Compound, Symmetry, measured, Method, Result
BaTiSi3O9, P-6c2, -, SCAN, isotropic shear modulus 63.8 GPa; orientation-averaged Young's modulus 162 GPa; isotropic Poisson's ratio 0.268; c11 192 GPa; c12 62.1 GPa; c13 80.6 GPa
Heusler-type Mn3Si, -, formation enthalpy -114 kJ/mol (298 K), r2SCAN+D3, formation energy per atom -0.26 eV/atom
delta-CsPbI3, Pnma, formation enthalpy -538.9 kJ/mol (solution calorimetry in DMSO), "HSE06, corrected for spin-orbit coupling", formation energy per atom -1.09 eV/atom
defect stannite HgIn2Te4, -, "C11 43.1 GPa (defect stannite, single crystal, 77 K or room temperature, ultrasonic pulse superposition), C12 25.4 GPa (defect stannite, single crystal, ultrasonic pulse superposition), C13 21.8 GPa (defect stannite, single crystal, ultrasonic pulse superposition)", DFT-HSE06, isotropic shear modulus 14.3 GPa; orientation-averaged Young's modulus 35.9 GPa; isotropic Poisson's ratio 0.258; c11 38.0 GPa; c12 23.3 GPa; c13 16.5 GPa